We ran LDA on LiCsTe [P$\bar{6}$m2] and found that its electron effective mass is 0.27 electron masses.
When Ga$_{2}$MnS$_{3}$O [P1] is calculated with PBEsol, the shear modulus (Hill average) is 24.59 GPa, the Young's modulus (Hill average) is 63.79 GPa, the highest zone-centre vibration of the computed cell is 574.0 cm⁻¹, the energy of mixing from MnGa2S4 and MnGa2O4 in the I-4 structure is 25.16 meV/atom, the Poisson's ratio (Hill average) is 0.297 and the longitudinal speed of sound in a polycrystal is 4.723 km/s.
We ran r2SCAN+SOC on ordered Cs$_{2}$NaP$_{0.5}$As$_{0.5}$ [P$\bar{6}$m2] and found that its formation energy is -0.42 eV per atom.
We ran HSE06 on pyrochlore Zr$_{2}$Lu$_{2}$O$_{7}$ and found that its density is 7.615 g/cm³, its mean distance to the nearest neighbour is 2.119 Å, its lattice constant a is 10.40 Å and its mean distance from the Lu site to its 8 nearest neighbours is 2.414 Å.
We ran r2SCAN on Ta$_{2}$SrK$_{2}$O$_{7}$ [I4/mmm] and found that its volume is 14.4 Å³ per atom. As measured, Ta2SrK2O7 (I4/mmm) has a volume of 14.42 Å³/atom (diffraction).
When In2TeSe [R3m] is calculated with r2SCAN+D3(BJ), the formation energy is -0.54 eV per atom.
We ran PBEsol on YAl2CNO [R-3m] (on the lattice of ScAl2CNO) (remark: without LO-TO splitting) and found that its highest zone-center phonon is 821 cm⁻¹.
When In4PAsSb2 [Pmm2] (+1% biaxial strain in the (001) plane, other dimensions held) is calculated with PBEsol, the energy relative to the unstrained cell is 2.091 meV/atom and the mean in-plane stress, positive in tension is 1.073 GPa.
When ruthenium monoboride (RuB) [P$\bar{6}$m2] is calculated with PBEsol, the elastic constant C13 is 177.6 GPa, the elastic constant C33 is 763.2 GPa, the elastic constant C44 is 176.6 GPa, the Poisson's ratio (Hill average) is 0.256, the longitudinal speed of sound in a polycrystal is 7.957 km/s and the transverse speed of sound in a polycrystal is 4.559 km/s.
We ran CHGNet 0.3.0 (machine-learned potential) on ordered Mg$_{0.75}$Zn$_{0.25}$Se [Amm2] (+2% biaxial strain in the (010) plane) and found that its energy relative to the unstrained cell is 2.485 meV/atom and its mean in-plane stress, positive in tension is 0.719 GPa.
When NiFeMn$_{2}$ [Pmm2] (at 6 GPa) is calculated with AM05, the density of states within about 0.2 eV of the Fermi level is 1.134 states/eV per atom and the mean Fermi velocity is 2.224 10⁵ m/s.
When Ag2CdVTe4 [#121] (-1.5% uniaxial strain along [001]) is calculated with LDA, the density of states within about 0.2 eV of the Fermi level is 0.412 states/eV per atom, the spin polarisation near the Fermi level is 96.89 % and the largest spin moment on one atom is 1.151 μB.
When Al$_{2}$GaN$_{3}$ [I$\bar{4}$m2] (-3% biaxial strain in the (001) plane) is calculated with PET-OMat-S+D3(BJ) (machine-learned potential), the volume is 10.4 Å³ per atom.
We ran HSE06 on HfPbK$_{2}$Te$_{4}$ [P2/m] (at 2 GPa) (remark: without LO-TO splitting) and found that its highest zone-center phonon is 167 cm⁻¹.
When CdCaNH [P6$_{3}$mc] is calculated with LDA, the electron effective mass is 0.22 electron masses.
When ZrRb$_{2}$ClI$_{4}$Br [I4mm] is calculated with PBEsol (remark: doubtful), the hole mass (harmonic mean over directions) is 0.761 m_e.
We ran SevenNet-0 (machine-learned potential) on Ca3AlO [Pm-3m] (remark: without LO-TO splitting) and found that its highest zone-center phonon is 231 cm⁻¹.
When Ag$_{3}$CoC$_{6}$N$_{6}$ [P$\bar{3}$1m] is calculated with LDA (remark: doubtful: it relaxed to a cell whose proportions differ from the given one's by over 8%), the volume is 15.6 Å³ per atom.
We ran PET-OMat-S (machine-learned potential) on Y2MoNbSi2 [P-4m2, no. 115] and found that its volume is 20.1 Å³ per atom.
We ran r2SCAN on beta-FeB [Pnma] and found that its density is 6.793 g/cm³, its mean distance to the nearest neighbour is 1.956 Å, its lattice constant a is 5.484 Å, its lattice constant b is 2.919 Å, its lattice constant c is 4.072 Å and its mean distance from the Fe site to its 7 nearest neighbours is 2.165 Å. In the lab, FeB (Pnma) shows a density of 6.75 g/cm³ and a = 5.501, b = 2.948, c = 4.06 Å (powder X-ray diffraction, on the paper's own axes).
We ran PET-OMat-S (machine-learned potential) on CdEu$_{4}$Ba [P4/mmm] (on the lattice of BaEu4Y) and found that its lowest optical phonon at the zone centre (negative if imaginary) is 24.18 cm⁻¹.
We ran r2SCAN on Al$_{5}$PdTi [P4/mmm] and found that its formation energy is -0.49 eV per atom.
We ran HISS on GaCuNb$_{4}$ [I422] and found that its density of states within about 0.2 eV of the Fermi level is 0.535 states/eV per atom.
When ZnRh$_{2}$Nb [I4/mmm] is calculated with r2SCAN, the density is 10.38 g/cm³, the mean distance to the nearest neighbour is 2.687 Å, the lattice constant a is 4.081 Å, the lattice constant c is 6.993 Å and the mean distance from the Nb site to its 12 nearest neighbours is 2.753 Å.
When PbSn3Se4 [Cmmm] is calculated with SG4, the formation energy is -0.48 eV per atom.
We ran HSE06 on Ni4AuAl3 [P4/mmm] and found that its density of states within about 0.2 eV of the Fermi level is 0.348 states/eV per atom.
When InAlCdO$_{4}$ [Imma] is calculated with PBEsol, the shear modulus (Hill average) is 59.21 GPa, the Young's modulus (Hill average) is 157.6 GPa, the highest zone-centre vibration of the computed cell is 647.6 cm⁻¹, the energy of mixing from CdAl2O4 and CdIn2O4 in the Fd-3m structure is 31.70 meV/atom, the Poisson's ratio (Hill average) is 0.331 and the longitudinal speed of sound in a polycrystal is 6.124 km/s.
We ran r2SCAN on SnCdPb$_{2}$S$_{4}$ [R3m] (on the lattice of Pb2CdSnSe4) (remark: doubtful: a control may not isolate what it is meant to, or may not be quite as described) and found that its calculated smallest direct gap is 1.281 eV.
When In3Ga2AlAs6 [P-4m2] is calculated with LDA (remark: doubtful: the gap is so narrow that the bands may be crossed or inverted), the calculated band gap is 0.14 eV.
When alpha-cristobalite germania [P4$_{1}$2$_{1}$2] is calculated with r2SCAN-L, the volume is 14.3 Å³ per atom. Measurements on GeO2 (P42/mnm) find a volume of 9.22 Å³/atom (diffraction).
We ran MEAM (force field) on Pt$_{3}$Mo [Pmmn] (-0.8% biaxial strain in the (100) plane) and found that its energy relative to the unstrained cell is 2.264 meV/atom and its mean in-plane stress, positive in tension is -3.183 GPa.
When NaTe [P6$_{3}$/mmc] is calculated with HSE06, the density of states within about 0.4 eV of the Fermi level is 0.336 states/eV per atom.